Computed values

NbS4V (Cmmm), (010) slab, d_slab = 16.6 Å; RPBE (remark: doubtful: it includes the strain energy of another functional's geometry); surface formation energy -0.01 J/m²
GeS2Se4Sn2 (Cm), 2D slab, 1-layer slab; HSE06@PBE; theoretical Eg 0.99 eV
L21 Co2SnTi, (110) slab, d_slab = 4.2 Å; PBEsol; surface formation energy 1.74 J/m²
gamma-GaSe (R3m), 2D slab, 3-layer-thick film; r²SCAN+D3(BJ); IP 5.56 eV; vs experiment: GaSe (P-6m2): ionisation energy = 5.4 eV (ultraviolet photoemission in ultrahigh vacuum)
NbP2Ta (Pmm2); PBEsol; heat of formation -1.07 eV atom⁻¹
Si4Ge3C (P-43m); PBE; density of states N(E) averaged over approximately EF ± 0.4 eV 0.092 states/eV per atom
hcp Mg (P63/mmc), (0001) surface, 7.7 Å film; LDA; work function φ 3.93 eV; vs experiment: work function = 3.84 eV (hcp, (0001) face)
Mo2Ta (Cmcm); MACE-MPA-0 (machine-learned potential); B0 303 GPa
CoGeNiSi (P21/m); MACE-MPA-0 (machine-learned potential); Voigt–Reuss–Hill shear modulus 71.75 GPa; Hill Young's modulus EH 186.4 GPa
Fe4Ni (I4/m), (110) slab, d_slab = 13.3 Å; PBEsol; work function φ 4.17 eV
Cu2STe (P4mm); PBE+D3(BJ) (remark: without LO-TO splitting); highest optical phonon frequency at Γ 288 cm^-1
Ge2IrNiPd2 (P-4m2); PET-OMat-S (machine-learned potential) (remark: without LO-TO splitting); highest optical phonon frequency at Γ 270 cm^-1